Relaxed structures from a DFT study of Se on O's site in Y3Al5O12 (Ia-3d)

They can include metastable forms and reference structures, such as a clean host or a free molecule. Learned potentials proposed many of the starting structures, and made any amorphous part.

A periodic cell (Al40O95SeY24, charge +1, atomic moments summing to 0.8 μB), relaxed in r2SCAN with forces of up to 0.10 eV/Å left:
160
Lattice="0 0 -12.0104 0 12.0104 0 12.0104 0 0" pbc="T T T"
Al 8.987 1.509 -12.004
Al 2.998 4.514 -11.994
Y 9.006 4.507 -12.004
Al 0.005 5.995 -11.999
Al 6.005 6.004 -12.001
Y 3.006 7.503 -11.994
Al 9.008 7.5 -12.003
Al 3.05 10.494 -11.955
Y 8.993 10.494 -11.978
Al 6.022 11.994 -11.995
Al 11.989 12.005 -11.966
Y 3.072 1.513 -11.946
O 5.41 1.784 -11.634
O 6.607 4.222 -11.634
O 0.611 7.785 -11.629
O 11.385 10.217 -11.595
O 7.792 0.368 -11.393
O 4.215 5.642 -11.393
O 10.227 6.37 -11.403
O 1.81 11.642 -11.42
O 9.611 2.635 -10.8
O 2.4 3.376 -10.785
O 8.406 8.621 -10.782
O 3.633 9.349 -10.767
Y 0.004 3.009 -10.526
Al 6.008 3.006 -10.502
Al 0.004 8.995 -10.497
Y 6.016 8.991 -10.492
O 11.641 0.625 -10.24
O 0.376 5.398 -10.219
O 6.373 6.608 -10.215
O 5.643 11.396 -10.209
O 3.384 1.21 -9.59
O 8.632 4.794 -9.615
O 2.638 7.212 -9.606
O 9.354 10.791 -9.63
O 7.219 2.398 -9.373
O 4.788 3.607 -9.374
O 10.794 8.394 -9.372
O 1.234 9.599 -9.383
Al 10.481 0.01 -9.07
Y 1.523 11.986 -9.061
Al 3 3.011 -9
Al 9.006 3.007 -9.018
Al 1.506 6.001 -9.005
Y 4.506 6 -9.001
Al 7.503 6.006 -9
Y 10.504 6.001 -9.019
Al 3.018 8.989 -8.992
Al 9.006 9.001 -8.999
Al 4.514 11.997 -8.992
Y 7.497 12.009 -9.002
O 1.217 2.412 -8.65
O 10.793 3.629 -8.66
O 4.799 8.382 -8.618
O 7.224 9.607 -8.625
O 9.372 1.216 -8.422
O 2.633 4.791 -8.386
O 8.639 7.215 -8.389
O 3.391 10.771 -8.405
O 11.618 11.367 -7.9
O 5.635 0.605 -7.78
O 6.375 5.397 -7.782
O 0.368 6.626 -7.801
Al 0.004 3.032 -7.531
Y 6.004 3.006 -7.507
Y 0.009 8.982 -7.524
Al 6.01 9.002 -7.494
O 3.611 2.651 -7.214
O 8.397 3.372 -7.23
O 2.405 8.629 -7.212
O 9.619 9.385 -7.222
O 1.812 0.357 -6.775
O 10.223 5.64 -6.595
O 4.213 6.362 -6.6
O 7.803 11.651 -6.608
O 11.354 1.824 -6.434
O 0.599 4.256 -6.385
O 6.612 7.79 -6.362
O 5.406 10.22 -6.367
Al 11.951 11.977 -6.246
Al 3.019 1.462 -6.071
Y 9 1.509 -6.014
Y 3.004 4.511 -6
Al 8.965 4.53 -6.032
Al 5.999 6.008 -5.997
Al 0.007 6.069 -6.026
Al 3.011 7.503 -5.996
Y 9.004 7.524 -6.003
Y 3.004 10.494 -6.006
Al 9.021 10.519 -6.008
Al 6.01 12.005 -6.009
O 0.606 10.239 -5.685
O 6.603 1.788 -5.629
O 5.392 4.217 -5.63
O 11.412 7.826 -5.639
O 4.208 0.344 -5.407
O 7.778 5.654 -5.395
O 1.786 6.382 -5.394
O 10.259 11.659 -5.434
O 2.428 2.551 -4.772
O 9.539 3.41 -4.786
O 3.617 8.632 -4.783
O 8.414 9.399 -4.787
Al 5.992 3.003 -4.499
Y 11.769 3.306 -4.524
Al 0.011 9.045 -4.504
Y 6.016 9.001 -4.497
Se 0.76 0.856 -4.213
O 11.619 5.51 -4.213
O 5.623 6.608 -4.208
O 6.396 11.405 -4.225
O 8.644 1.211 -3.605
O 3.359 4.774 -3.612
O 9.371 7.245 -3.608
O 2.739 10.732 -3.496
O 4.779 2.396 -3.365
O 7.2 3.608 -3.359
O 1.217 8.425 -3.359
O 10.799 9.644 -3.368
Y 4.578 0 -3.011
Al 7.512 0.003 -3.004
Al 3.005 3.002 -2.953
Al 8.961 3.012 -2.975
Y 1.506 6.022 -2.986
Al 4.5 5.987 -2.997
Y 7.492 6.017 -2.996
Al 10.488 6.057 -2.967
Al 3.051 8.972 -2.979
Al 9.012 9.012 -3.004
Y 10.453 12.005 -2.902
O 1.19 3.618 -2.671
O 10.725 2.439 -2.614
O 7.245 8.399 -2.629
O 4.837 9.577 -2.62
Al 1.754 11.775 -2.515
O 9.369 4.813 -2.4
O 3.37 7.206 -2.384
O 8.639 10.801 -2.385
O 2.771 1.166 -2.199
O 6.392 0.599 -1.78
O 5.632 5.396 -1.781
O 11.644 6.619 -1.768
O 0.319 11.316 -1.687
Y 5.993 3.014 -1.488
Al 12.004 2.988 -1.52
Al 6.038 8.989 -1.484
Y 11.985 8.972 -1.474
O 8.371 2.64 -1.204
O 3.604 3.395 -1.2
O 9.618 8.636 -1.209
O 2.409 9.411 -1.191
O 10.204 0.368 -0.597
O 1.788 5.639 -0.603
O 7.792 6.374 -0.602
O 4.261 11.603 -0.567
O 0.597 1.766 -0.395
O 11.416 4.213 -0.378
O 5.406 7.785 -0.358
O 6.64 10.207 -0.352

A periodic cell (Al40O95SeY24, charge +3, atomic moments summing to 0.8 μB), relaxed in r2SCAN with forces of up to 0.17 eV/Å left:
160
Lattice="0 0 -12.0104 0 12.0104 0 12.0104 0 0" pbc="T T T"
Al 11.982 0.02 -11.959
Al 6.186 0.057 -11.974
Al 9.048 1.528 -12.001
Y 8.999 4.513 -11.996
Al 5.998 6.003 -12.006
Al 12.002 5.998 -11.998
Y 3.01 7.492 -11.999
Al 8.988 7.498 -12
Y 9.041 10.495 -11.978
Y 2.993 1.553 -11.838
Al 2.976 10.5 -11.845
O 5.386 1.747 -11.651
O 6.587 4.203 -11.64
O 0.622 7.791 -11.639
O 11.393 10.223 -11.618
O 7.859 0.385 -11.376
O 4.199 5.636 -11.427
O 10.216 6.377 -11.401
O 1.769 11.65 -11.303
O 9.629 2.65 -10.778
O 2.384 3.419 -10.765
O 8.384 8.642 -10.796
O 3.653 9.351 -10.778
Al 6.003 2.989 -10.501
Y 11.988 3.033 -10.488
Al 0.004 8.999 -10.503
Y 6.021 8.98 -10.497
O 5.586 11.452 -10.292
O 11.625 0.647 -10.232
O 0.357 5.405 -10.215
O 6.371 6.602 -10.222
O 3.372 1.234 -9.602
O 8.642 4.792 -9.598
O 2.642 7.222 -9.619
O 9.356 10.799 -9.635
O 7.223 2.387 -9.378
O 4.786 3.609 -9.384
O 10.789 8.406 -9.379
O 1.236 9.6 -9.39
Al 10.476 0.015 -9.068
Al 4.51 0.011 -9.003
Y 7.512 0.008 -8.975
Al 2.996 3.038 -8.986
Al 9.009 3.008 -8.991
Al 1.498 6.017 -9.015
Y 4.51 6.009 -9.009
Al 7.507 6.011 -9
Y 10.498 6.014 -8.999
Al 3.014 8.995 -8.982
Al 9.003 9.016 -8.998
Y 1.501 12.001 -9.021
O 1.218 2.404 -8.623
O 10.796 3.589 -8.586
O 4.797 8.402 -8.625
O 7.212 9.643 -8.638
O 9.386 1.215 -8.377
O 2.626 4.808 -8.387
O 8.631 7.238 -8.4
O 3.385 10.797 -8.416
O 11.609 11.367 -7.897
O 5.649 0.599 -7.796
O 6.378 5.401 -7.785
O 0.369 6.639 -7.801
Al 0.026 3.002 -7.47
Y 6.013 3.028 -7.504
Al 6.01 9.02 -7.498
Y 12.007 8.971 -7.529
O 3.616 2.656 -7.235
O 8.391 3.37 -7.208
O 2.39 8.65 -7.22
O 9.623 9.405 -7.217
O 1.779 0.364 -6.707
O 10.215 5.66 -6.596
O 4.222 6.372 -6.629
O 7.832 11.661 -6.585
O 0.591 4.266 -6.369
O 6.619 7.804 -6.37
O 5.412 10.238 -6.362
O 11.509 1.768 -6.253
Al 11.964 11.935 -6.254
Al 3.01 1.495 -6.08
Al 6.032 -0.001 -6.028
Y 8.983 1.521 -5.975
Y 3.006 4.541 -6.043
Al 8.97 4.54 -6.021
Al 6.004 6.019 -6.001
Al 0.003 6.077 -6.026
Al 3.009 7.501 -6.037
Y 9.002 7.536 -6.002
Y 3.012 10.498 -6.01
Al 9.055 10.532 -5.982
O 0.601 10.278 -5.655
O 6.592 1.793 -5.621
O 5.38 4.23 -5.623
O 11.419 7.843 -5.636
O 4.21 0.373 -5.437
O 7.776 5.659 -5.388
O 1.786 6.395 -5.408
O 10.315 11.679 -5.378
O 2.453 2.647 -4.809
O 9.557 3.413 -4.779
O 3.645 8.604 -4.831
O 8.425 9.416 -4.772
Al 5.976 3.014 -4.498
Y 11.801 3.313 -4.484
Y 6.045 9.005 -4.499
Al 0.011 9.057 -4.498
O 11.613 5.518 -4.215
O 5.634 6.633 -4.206
O 6.404 11.421 -4.222
Se 1.121 0.92 -3.959
O 8.651 1.209 -3.589
O 3.36 4.844 -3.609
O 9.36 7.25 -3.603
O 2.759 10.689 -3.564
O 4.731 2.405 -3.354
O 7.189 3.591 -3.352
O 1.228 8.432 -3.36
O 10.801 9.648 -3.357
Y 4.574 0.05 -3.162
Al 3.09 8.923 -3.093
Al 7.519 -0.001 -2.978
Al 8.968 3.007 -2.966
Al 2.999 3.143 -3.014
Al 4.508 6.037 -2.994
Y 7.495 6.017 -2.994
Y 1.483 6.065 -3.003
Al 10.473 6.053 -2.972
Al 9.005 9.02 -2.996
Y 10.498 12.001 -2.903
O 1.192 3.662 -2.666
O 2.353 1.102 -2.644
O 10.757 2.422 -2.61
O 7.245 8.421 -2.612
O 4.817 9.564 -2.638
O 9.366 4.802 -2.397
O 3.363 7.243 -2.364
O 8.658 10.816 -2.354
Al 2.097 11.262 -2.045
O 6.336 0.576 -1.771
O 5.61 5.387 -1.782
O 11.628 6.622 -1.771
O 0.385 11.37 -1.713
Al 0.011 3 -1.5
Y 5.998 3.025 -1.492
Y 11.921 8.941 -1.479
Al 6.018 9.008 -1.491
O 8.377 2.629 -1.194
O 3.52 3.304 -1.216
O 9.608 8.635 -1.201
O 2.298 9.546 -1.2
O 3.659 11.689 -1.002
O 10.244 0.383 -0.606
O 1.78 5.65 -0.62
O 7.779 6.366 -0.601
O 0.648 1.788 -0.369
O 11.411 4.215 -0.368
O 5.403 7.792 -0.365
O 6.551 10.269 -0.36
Al 2.974 4.512 -0.009

A periodic cell (Al40O95SeY24, charge +6), relaxed in r2SCAN:
160
Lattice="0 0 -12.0104 0 12.0104 0 12.0104 0 0" pbc="T T T"
Al 2.971 4.521 -11.978
Y 8.991 4.48 -11.995
Al 5.991 5.996 -12.005
Al 12 5.964 -11.999
Y 3.003 7.464 -11.971
Al 8.979 7.465 -12.001
Y 8.968 10.473 -11.984
Al 11.927 0.061 -11.889
Y 3.061 1.58 -11.802
O 11.465 10.256 -11.758
Al 3.206 10.461 -11.709
O 1.804 11.591 -11.729
O 5.368 1.768 -11.634
O 6.594 4.185 -11.644
O 0.604 7.78 -11.648
O 7.809 0.373 -11.435
O 4.204 5.626 -11.392
O 10.217 6.334 -11.423
O 9.628 2.605 -10.792
O 8.39 8.622 -10.802
O 2.38 3.405 -10.743
O 3.706 9.253 -10.674
Al 6.006 2.989 -10.482
Y 11.979 3.033 -10.462
Y 6.047 8.931 -10.478
Al 0.024 9.04 -10.542
O 5.525 11.431 -10.296
O 11.674 0.578 -10.186
O 0.346 5.366 -10.224
O 6.374 6.591 -10.225
O 9.361 10.799 -9.671
O 3.327 1.19 -9.594
O 8.636 4.772 -9.605
O 2.612 7.209 -9.592
O 7.228 2.379 -9.367
O 10.807 8.446 -9.413
O 1.253 9.674 -9.436
O 4.771 3.563 -9.35
Al 4.505 0.006 -8.978
Y 7.498 0.009 -9.016
Al 9.005 2.996 -8.994
Al 1.48 5.993 -9.007
Y 4.504 6.008 -8.993
Al 7.503 5.994 -8.997
Y 10.486 6.006 -9.008
Al 9.006 9.009 -9.01
Al 10.467 12 -9.04
Y 1.497 0.011 -8.911
Al 2.978 3.034 -8.949
Al 3.011 8.956 -8.945
O 1.206 2.371 -8.606
O 10.789 3.578 -8.59
O 4.797 8.376 -8.578
O 7.219 9.645 -8.642
O 9.384 1.201 -8.372
O 2.619 4.795 -8.371
O 8.638 7.227 -8.407
O 3.366 10.804 -8.378
O 5.645 0.609 -7.791
O 6.366 5.4 -7.778
O 0.345 6.634 -7.807
O 11.596 11.361 -7.848
Al 0.008 2.984 -7.474
Y 6.018 3.024 -7.496
Al 6.025 9.016 -7.493
Y 11.986 8.98 -7.542
O 3.55 2.644 -7.156
O 8.4 3.356 -7.188
O 2.347 8.661 -7.21
O 9.62 9.395 -7.228
O 1.728 0.357 -6.58
O 10.215 5.639 -6.573
O 4.193 6.399 -6.598
O 7.819 11.662 -6.594
O 0.62 4.251 -6.387
O 6.625 7.803 -6.356
O 5.407 10.242 -6.365
O 11.479 1.773 -6.234
Al 11.923 11.949 -6.209
Y 3.04 10.508 -6.068
Al 6.03 0.005 -6.031
Al 2.955 1.494 -5.993
Y 8.983 1.511 -6.008
Al 8.972 4.525 -5.994
Y 3.011 4.571 -6.04
Al 5.992 6.023 -6.001
Al 12.002 6.096 -6.035
Al 2.977 7.53 -6.006
Y 8.982 7.512 -6.014
Al 9.016 10.507 -6.004
O 6.58 1.794 -5.596
O 5.336 4.237 -5.644
O 11.42 7.86 -5.638
O 0.593 10.342 -5.544
O 4.188 0.371 -5.404
O 7.761 5.63 -5.367
O 1.766 6.409 -5.388
O 10.271 11.656 -5.357
O 3.551 8.697 -4.796
O 8.408 9.398 -4.773
O 9.574 3.371 -4.725
O 2.212 2.426 -4.635
Y 11.877 3.35 -4.56
Al 5.888 3.014 -4.522
Y 6.022 9.011 -4.512
Al -0.001 9.055 -4.484
O 11.611 5.507 -4.237
O 5.611 6.648 -4.208
O 6.405 11.441 -4.224
O 3.355 4.839 -3.649
O 9.336 7.214 -3.588
O 8.694 1.234 -3.537
Se 1.177 0.617 -3.431
O 4.655 2.408 -3.374
O 7.066 3.619 -3.363
O 2.642 10.945 -3.384
O 1.212 8.484 -3.307
O 10.751 9.599 -3.343
Y 4.602 0.073 -3.153
Al 8.729 3.063 -3.055
Al 7.487 0.036 -2.972
Al 2.989 3.183 -3
Al 4.49 6.04 -2.998
Y 7.455 6.036 -2.994
Al 10.458 6.005 -2.997
Y 1.484 6.08 -3.009
Al 3.05 8.945 -3.034
Al 8.942 8.957 -2.997
Y 10.348 11.794 -3.006
O 11.761 1.721 -2.924
O 1.213 3.76 -2.656
O 4.768 9.622 -2.662
O 7.188 8.401 -2.623
O 9.385 4.707 -2.456
O 3.348 7.244 -2.373
O 8.559 10.784 -2.354
O 2.384 1.174 -2.325
O 0.516 11.488 -2.132
O 6.331 0.646 -1.79
O 5.578 5.384 -1.777
O 11.605 6.577 -1.78
Al 2.247 11.229 -1.623
Al 0.221 2.959 -1.46
Y 5.921 3.046 -1.466
Y 11.863 8.811 -1.489
Al 5.966 9.01 -1.499
O 8.459 2.617 -1.267
O 3.514 3.332 -1.198
O 9.576 8.615 -1.208
O 2.447 9.516 -1.126
O 3.995 11.638 -0.808
O 10.269 0.381 -0.667
O 1.77 5.638 -0.601
O 7.777 6.337 -0.624
O 11.415 4.131 -0.437
O 5.378 7.783 -0.374
O 6.536 10.246 -0.365
O 0.657 1.75 -0.287
Al 6.071 0.027 -0.006
Al 9.03 1.501 -0.022

A periodic cell (Al40O95SeY24, charge +5, atomic moments summing to 0.8 μB), relaxed in r2SCAN with forces of up to 0.13 eV/Å left:
160
Lattice="0 0 -12.0104 0 12.0104 0 12.0104 0 0" pbc="T T T"
Al 8.981 1.512 -11.995
Al 2.974 4.52 -11.984
Y 9.012 4.5 -12
Al 12.001 5.982 -12.004
Y 3.002 7.471 -11.981
Y 8.964 10.497 -12.003
Y 3.087 1.58 -11.836
Al 3.295 10.486 -11.839
O 1.887 11.607 -11.756
O 0.637 7.798 -11.67
O 5.399 1.789 -11.635
O 6.607 4.211 -11.64
O 11.392 10.22 -11.645
O 7.773 0.372 -11.398
O 4.203 5.637 -11.407
O 10.225 6.372 -11.417
O 9.63 2.617 -10.78
O 2.387 3.398 -10.754
O 8.4 8.628 -10.8
O 3.696 9.284 -10.732
Al 6.024 3.005 -10.491
Y 11.99 3.022 -10.494
Y 6.064 8.939 -10.498
Al 0.021 9.007 -10.526
O 11.695 0.573 -10.253
O 5.571 11.403 -10.275
O 0.366 5.389 -10.226
O 6.38 6.599 -10.231
O 9.36 10.798 -9.658
O 3.349 1.19 -9.611
O 8.656 4.782 -9.6
O 2.627 7.209 -9.619
O 7.236 2.385 -9.369
O 4.783 3.58 -9.365
O 10.822 8.408 -9.382
O 1.258 9.643 -9.428
Al 10.489 12.007 -9.087
Y 7.51 0.008 -9.014
Al 2.992 3.038 -8.98
Al 9.023 2.998 -8.995
Al 1.496 5.998 -9.011
Y 4.515 6.01 -9.016
Al 7.517 6.002 -9.006
Y 10.506 6.003 -9.005
Al 3.018 8.955 -8.995
Al 9.019 9.009 -9.012
Y 1.501 11.992 -9.018
Al 4.522 12.007 -9.005
O 1.23 2.365 -8.612
O 10.817 3.576 -8.584
O 4.803 8.383 -8.61
O 7.233 9.633 -8.643
O 9.412 1.203 -8.389
O 2.634 4.798 -8.38
O 8.646 7.228 -8.404
O 3.378 10.791 -8.415
O 11.629 11.364 -7.897
O 5.628 0.604 -7.787
O 6.37 5.402 -7.79
O 0.377 6.623 -7.793
Al 0.042 2.987 -7.465
Y 6.047 3.033 -7.503
Al 6.037 9 -7.512
Y 12 8.963 -7.536
O 3.603 2.674 -7.191
O 8.402 3.366 -7.208
O 2.374 8.637 -7.235
O 9.644 9.4 -7.228
O 1.78 0.352 -6.638
O 10.235 5.653 -6.587
O 4.201 6.395 -6.6
O 7.823 11.659 -6.6
O 0.65 4.235 -6.352
O 6.622 7.794 -6.368
O 5.418 10.227 -6.386
Al 11.911 11.94 -6.252
O 11.526 1.756 -6.233
Y 3.092 10.472 -6.158
Al 3.064 1.457 -6.115
Y 8.977 1.521 -5.995
Al 8.984 4.535 -6.019
Y 3.028 4.582 -6.047
Al 6.008 6.014 -6.005
Al 0.01 6.069 -6.023
Al 2.985 7.527 -6.002
Y 9.002 7.522 -6.016
Al 9.036 10.519 -6.006
Al 6.051 12.005 -6.028
O 6.578 1.785 -5.619
O 5.363 4.227 -5.62
O 11.459 7.854 -5.634
O 0.63 10.354 -5.57
O 4.216 0.338 -5.398
O 7.774 5.645 -5.392
O 1.787 6.402 -5.374
O 10.291 11.666 -5.39
O 9.584 3.402 -4.788
O 3.549 8.71 -4.798
O 8.402 9.402 -4.798
O 2.265 2.34 -4.681
Al 5.962 3.006 -4.496
Y 11.824 3.281 -4.495
Y 6.045 8.995 -4.521
Al 0.021 9.067 -4.485
O 11.622 5.48 -4.221
O 5.606 6.633 -4.22
O 6.404 11.407 -4.224
Se 1.718 0.579 -3.95
O 8.662 1.212 -3.628
O 3.338 4.801 -3.638
O 9.347 7.229 -3.614
O 4.693 2.399 -3.361
O 7.188 3.577 -3.366
O 10.765 9.618 -3.387
O 2.507 10.928 -3.381
O 1.224 8.472 -3.303
Y 4.655 0.015 -3.052
Al 7.54 0.011 -3.014
Al 8.976 2.989 -2.997
Al 4.499 6.006 -3.008
Y 7.487 5.994 -3.009
Al 10.464 6.028 -2.994
Y 1.466 6.053 -2.991
Al 3.046 8.901 -3.021
Al 8.976 9.001 -3.023
Y 10.464 11.955 -2.973
Al 3.023 3.164 -2.921
O 10.857 2.31 -2.688
O 1.212 3.606 -2.666
O 4.759 9.629 -2.673
O 7.203 8.418 -2.649
O 2.448 1.083 -2.407
O 9.383 4.762 -2.421
O 3.357 7.215 -2.381
O 8.647 10.805 -2.392
O 6.4 0.631 -1.811
O 5.6 5.368 -1.794
O 11.615 6.603 -1.786
O 0.247 11.352 -1.782
Al 1.949 11.277 -1.643
Al 0.014 2.961 -1.502
Y 6.04 3.03 -1.482
Y 11.82 8.904 -1.484
Al 5.987 9.003 -1.52
O 8.407 2.631 -1.22
O 3.55 3.335 -1.18
O 9.572 8.627 -1.224
O 2.494 9.582 -1.214
O 4.207 11.694 -0.723
O 10.173 0.374 -0.608
O 1.778 5.633 -0.625
O 7.781 6.356 -0.626
O 0.621 1.756 -0.363
O 11.413 4.191 -0.389
O 5.379 7.785 -0.396
O 6.565 10.23 -0.383
Al 6.046 0.02 -0.012
Al 11.876 0.025 0
Al 6.003 5.998 -0.008
Al 8.985 7.484 0.001

A periodic cell (Al20O47SeY12, charge +4), relaxed in r2SCAN with forces of up to 0.17 eV/Å left:
80
Lattice="6.0052 6.0052 -6.0052 6.0052 6.0052 6.0052 6.0052 -6.0052 -6.0052" pbc="T T T"
O 11.648 0.628 -10.233
Al 10.466 0.025 -9.079
Al 9 -2.853 -8.992
Al 9.032 2.943 -9.005
O 13.202 2.431 -8.653
O 9.385 1.241 -8.374
Al 12.005 3.022 -7.504
O 8.455 3.591 -7.172
O 7.81 -0.32 -6.62
O 6.622 -4.228 -6.352
O 12.566 4.29 -6.401
Al 11.913 -0.028 -6.273
O 11.493 1.787 -6.286
Al 9.01 -1.45 -6.007
Y 8.96 1.527 -5.97
Y 14.963 4.558 -6.025
Al 9.239 4.537 -5.828
O 7.843 5.647 -5.716
O 6.611 1.815 -5.643
O 10.276 -0.317 -5.418
O 13.758 6.43 -5.375
O 8.395 -2.547 -4.77
O 14.284 2.571 -4.753
O 9.677 3.336 -4.726
Y 6.002 -2.965 -4.52
Al 5.976 3.019 -4.503
Y 11.964 3.218 -4.481
O 11.556 5.464 -4.28
O 6.388 -0.587 -4.229
O 15.32 4.839 -3.657
O 8.656 1.216 -3.634
O 9.323 7.228 -3.628
O 4.72 2.413 -3.363
O 7.224 3.628 -3.409
O 13.224 8.466 -3.294
Y 4.605 0.054 -3.073
Al 8.962 -2.952 -2.994
Al 7.527 0.021 -3.015
Y 10.502 -0.023 -2.986
Al 9.004 2.961 -2.995
Y 7.486 6.019 -3.014
Al 10.483 6.045 -3.005
Y 13.474 6.079 -3.002
O 10.857 2.321 -2.667
O 4.755 -2.377 -2.632
O 13.222 3.653 -2.637
O 8.651 -1.174 -2.371
O 2.437 1.075 -2.422
O 9.382 4.783 -2.446
O 5.574 5.345 -1.893
O 6.381 0.667 -1.825
O 11.617 6.624 -1.804
Al 1.898 -0.677 -1.625
Y 6.018 3.009 -1.52
Al 12.039 2.967 -1.506
Y 11.833 8.948 -1.47
O 8.385 2.655 -1.239
O 3.565 3.368 -1.216
O 9.553 8.663 -1.205
O 4.186 -0.265 -0.692
O 7.757 6.385 -0.731
O 10.147 0.418 -0.579
O 11.422 4.216 -0.407
Y 9.109 4.52 -0.18
Al 11.853 0.043 0.031
Al 6.03 0.095 -0.038
Al 8.954 1.558 0.022
Al 12.037 6.007 -0.028
Al 8.993 7.49 -0.035
Y 3.059 1.628 0.148
O 5.441 1.88 0.37
O 6.645 4.382 0.447
O 11.321 10.241 0.417
O 10.262 6.382 0.546
O 9.546 2.737 1.216
Al 6.035 3.087 1.535
Se 7.723 6.443 2.01
O 4.75 3.614 2.624
O 8.479 4.859 2.706
O 6.193 5.32 4.299

A periodic cell (Al20O47SeY12, charge +6), relaxed in r2SCAN with forces of up to 0.31 eV/Å left:
80
Lattice="6.0052 6.0052 -6.0052 6.0052 6.0052 6.0052 6.0052 -6.0052 -6.0052" pbc="T T T"
O 11.584 0.654 -10.263
Al 10.483 -0.008 -9.075
Al 9.084 2.798 -9
Al 9.028 -2.857 -8.894
O 13.213 2.361 -8.572
O 9.38 1.159 -8.326
Al 11.99 3.005 -7.48
O 8.349 3.621 -7.321
O 7.802 -0.358 -6.621
O 6.677 -4.215 -6.362
O 12.548 4.297 -6.375
Al 11.812 -0.077 -6.225
O 11.466 1.777 -6.244
Al 8.981 -1.477 -5.958
Al 6.055 -0.02 -6.034
Y 15.056 4.576 -6.021
Y 8.94 1.488 -5.93
Al 9.027 4.522 -5.882
O 6.624 1.814 -5.651
O 10.223 -0.324 -5.368
O 7.763 5.644 -5.421
O 13.853 6.405 -5.334
O 9.584 3.377 -4.76
O 8.377 -2.568 -4.722
Y 6.029 -2.976 -4.499
Al 5.987 3.021 -4.513
Y 11.81 3.298 -4.487
O 11.511 5.5 -4.311
O 6.421 -0.595 -4.216
O 15.348 4.778 -3.652
O 8.656 1.21 -3.603
O 9.322 7.248 -3.577
O 4.726 2.417 -3.368
O 7.214 3.595 -3.381
O 13.275 8.479 -3.364
Y 7.463 5.96 -3.178
Y 4.669 0.1 -3.117
Al 8.969 -2.962 -2.973
Al 7.54 0.003 -2.982
Al 8.972 2.961 -2.971
Y 13.475 6.03 -2.975
Al 10.47 6.057 -2.983
Y 10.488 -0.034 -2.947
O 10.841 2.345 -2.672
O 13.209 3.652 -2.702
O 4.726 -2.4 -2.62
O 9.333 4.833 -2.373
O 8.656 -1.189 -2.334
Al 2.077 -0.601 -1.873
O 5.654 5.398 -1.892
O 6.376 0.62 -1.776
O 11.626 6.632 -1.797
Y 6.026 2.996 -1.505
Al 12.052 2.968 -1.513
Y 11.951 8.992 -1.51
O 8.4 2.629 -1.211
O 3.577 3.364 -1.161
O 9.609 8.695 -1.206
O 3.736 -0.278 -0.999
O 10.202 0.4 -0.619
O 11.428 4.201 -0.397
Y 9.113 4.448 -0.1
O 7.75 6.396 -0.078
Al 9.188 7.485 -0.11
Al 6.181 0.118 0.016
Al 11.938 0.058 0.006
Al 9.023 1.537 0.023
Y 3.057 1.598 0.203
O 5.424 1.791 0.366
O 6.519 4.299 0.367
O 11.371 10.247 0.367
O 10.296 6.353 0.571
O 9.588 2.708 1.236
O 8.34 8.331 1.3
Al 6.01 3.042 1.511
Se 7.584 6.775 1.913
O 8.442 5.221 2.265
O 4.771 3.611 2.637
O 8.382 7.228 3.457
O 6.356 5.435 4.214

A periodic cell (Al20O47SeY12, charge +6), relaxed in HSE06 with forces of up to 0.17 eV/Å left:
80
Lattice="6.0052 6.0052 -6.0052 6.0052 6.0052 6.0052 6.0052 -6.0052 -6.0052" pbc="T T T"
O 11.64 0.638 -10.221
Al 10.455 0.047 -9.073
Al 14.927 2.998 -8.991
O 13.18 2.386 -8.653
O 9.346 1.237 -8.396
Al 11.966 3.004 -7.533
O 8.464 3.49 -7.049
O 7.808 -0.327 -6.625
O 12.555 4.295 -6.459
O 6.682 -4.236 -6.313
O 11.458 1.791 -6.289
Al 11.912 -0.044 -6.244
Y 14.992 4.534 -6.059
Al 8.998 -1.467 -6.017
Y 8.974 1.491 -5.994
Al 17.919 6.095 -5.912
O 7.8 5.595 -5.685
O 6.552 1.784 -5.647
Al 9.201 4.479 -5.626
O 10.259 -0.333 -5.381
O 13.782 6.403 -5.448
O 8.402 -2.567 -4.772
O 14.27 2.518 -4.731
Al 5.907 3.054 -4.592
O 9.711 3.244 -4.569
Y 12.02 3.281 -4.594
Y 5.986 -2.95 -4.522
O 11.482 5.463 -4.356
O 6.355 -0.608 -4.265
O 15.356 4.864 -3.739
O 8.641 1.211 -3.561
O 9.305 7.204 -3.613
O 7.097 3.679 -3.455
O 4.679 2.451 -3.438
O 13.22 8.481 -3.323
Y 4.56 0.103 -3.202
Al 15.012 3.205 -3.057
Y 13.486 6.098 -3.056
Y 10.327 -0.192 -3.037
Al 7.445 0.01 -3.011
Al 8.7 3.019 -3.029
Al 10.452 5.996 -3.014
O 11.818 1.689 -2.939
Y 7.445 6.08 -2.941
O 4.752 -2.415 -2.678
O 13.238 3.793 -2.697
O 9.313 4.753 -2.46
O 8.551 -1.216 -2.368
O 2.4 1.192 -2.373
O 6.285 0.673 -1.853
O 5.54 5.37 -1.874
O 11.613 6.579 -1.835
Al 2.273 -0.827 -1.574
Y 5.901 3.024 -1.53
Al 12.262 2.959 -1.506
Y 11.854 8.821 -1.518
O 8.382 2.637 -1.282
O 3.534 3.359 -1.243
O 9.542 8.632 -1.2
O 3.984 -0.376 -0.774
O 10.238 0.417 -0.692
O 7.718 6.351 -0.625
O 11.42 4.144 -0.497
Al 6.044 0.098 -0.083
Al 8.99 1.524 -0.051
Y 9.019 4.492 -0.13
Al 12.018 5.966 -0.059
Al 8.938 7.483 -0.02
Y 3.05 1.599 0.167
O 11.399 10.28 0.206
O 5.387 1.835 0.348
O 6.569 4.305 0.385
O 10.173 6.329 0.54
O 9.553 2.692 1.159
Al 6.006 3.056 1.505
Se 7.184 6.545 2.637
O 4.739 3.594 2.652
O 8.63 4.932 2.665
Al 9.051 2.936 2.929
O 6.535 5.479 3.908
